Calculated properties

Within r2SCAN meta-GGA, V2Mn3CoGa2 (space group R3m) (remark: doubtful) is found to have a density of states within about 0.2 eV of the Fermi level of 0.536 states/eV per atom, a spin polarisation near the Fermi level of -1.46 % and a largest spin moment on one atom of 3.497 μB.
Ag₂CuN (space group C2/m) (on the lattice of CuAg2O) was studied in HSE06 hybrid DFT, where its theoretical band gap equals 0.00 eV.
Within DFT (PBEsol), Ag₂YbLiP₂ (space group P3̄m1) is found to have a formation energy of -0.62 eV/atom.
Within EAM (force field), Cu₇Co (space group Fm3̄m) (remark: not the ground state; without LO-TO splitting) is found to have a highest zone-center phonon frequency of 286 cm-1.
ordered Mo₀.₅W₀.₅Si₂ (space group P4/nmm) was studied in HSE06 hybrid DFT (remark: doubtful: it includes the strain energy of another functional's geometry), where its formation energy equals -0.46 eV/atom.
Within HSE06 hybrid DFT, VCsCl₃ (space group P6₃/mmc) (+1.5% biaxial strain in the (0001) plane) (remark: doubtful: the run may have ended in a false, metastable or unconverged electronic or spin state) is found to have a net magnetic moment of 0.50 μB/atom.
Ni₂VTe₆ (space group C2/m) (at 3 GPa) was studied in PBEsol+DMFT, where its largest lasting moment of a d shell in the paramagnet equals 1.871 μB and its largest instantaneous moment of a d shell equals 2.474 μB.
Within DFT (PBEsol), SrZn6 (space group P4/mmm) (remark: doubtful: the cell is unstable against strain in DFT) is found to have an elastic constant C11 of 66.53 GPa, an elastic constant C12 of 27.55 GPa, an elastic constant C13 of 50.31 GPa, an elastic constant C33 of 102.8 GPa and an elastic constant C44 of -80.82 GPa.
Zn₄SSe₂Te (space group Pmm2) (at 1 GPa) was studied in WC, where its volume equals 23.0 Å³/atom.
Within r2SCAN meta-GGA, CsH₅P₂O₈ (space group P1̄) (+1.5% biaxial strain in the (100) plane) is found to have a mean electron effective mass of 0.50 m_e.
Within r2SCAN meta-GGA, Ga₂Au₂C₃ (space group R3m) (on the lattice of Au2Al2C3) is found to have a density of states within about 0.2 eV of the Fermi level of 0.349 states/eV per atom.
Within r2SCAN meta-GGA, Cr₃NbC₄ (space group Fmm2) is found to have a density of 6.782 g/cm³, a mean distance to the nearest neighbour of 2.034 Å, a lattice constant a of 5.380 Å, a lattice constant b of 5.609 Å, a lattice constant c of 9.637 Å and a mean distance from the Cr site to its 6 nearest neighbours of 2.082 Å.
Within MS2, pyrite-type GeN₂ (+1% biaxial strain in the (001) plane) is found to have a hole mass (harmonic mean over directions) of 0.531 m_e, an energy relative to the unstrained cell of 3.108 meV/atom and a mean in-plane stress, positive in tension of 5.844 GPa.
Within HSE06 hybrid DFT, Ni₂Ru₄Lu₅La (space group I4/mmm) is found to have a volume of 18.9 Å³/atom.
Within TASK, CS₂ (space group P4₂/mnm) (at 1.5 GPa) (remark: doubtful) is found to have a hole mass (harmonic mean over directions) of 0.885 m_e.
Within r2SCAN meta-GGA, CoPt2Ni6 (space group C2/m) is found to have a density of states within about 0.2 eV of the Fermi level of 0.946 states/eV per atom, a spin polarisation near the Fermi level of -72.56 % and a largest spin moment on one atom of 2.065 μB.
Within HSE06 hybrid DFT, ThSi2-type YSi2 (space group I41/amd) is found to have a volume of 19.1 Å³/atom. In experiments on YSi2 (P6/mmm), the volume is 17.53 Å³/atom (diffraction).
CdH₂ (space group Pbcn) was studied in r2SCAN meta-GGA, where its bulk modulus equals 57 GPa.
Co2Al3Ni3 (space group Pm) (on the lattice of Co2Pd3Ni3) was studied in r2SCAN meta-GGA, where its density of states within about 0.2 eV of the Fermi level equals 0.514 states/eV per atom, its spin polarisation near the Fermi level equals -34.94 % and its largest spin moment on one atom equals 1.733 μB.
Within DFT (PBEsol), In₂Ni₃Pd₂ (space group C2/m) (+3% shear strain between [100] and [010]) is found to have a density of states within about 0.2 eV of the Fermi level of 0.708 states/eV per atom, an energy relative to the unstrained cell of 2.671 meV/atom and a shear stress of 2.042 GPa.
Within WC, AlGa₂P₃ (space group Cm) (+1% biaxial strain in the (010) plane) is found to have a mean electron effective mass of 0.28 m_e.
Within MACE-MPA-0 (machine-learned potential), Ba₄PBiO (space group I4mm) is found to have a bulk modulus of 34 GPa.
Nb₇BaO₉ (space group P4/mmm) was studied in DFT (PBEsol), where its volume equals 12.7 Å³/atom. In experiments on it, the volume is 12.86 Å³/atom (diffraction).
C₁₂H₁₈Cd₂Cl₄N₆Te₂ (space group P1̄) was studied in r²SCAN+D4 (remark: doubtful), where its hole mass (harmonic mean over directions) equals 1.593 m_e.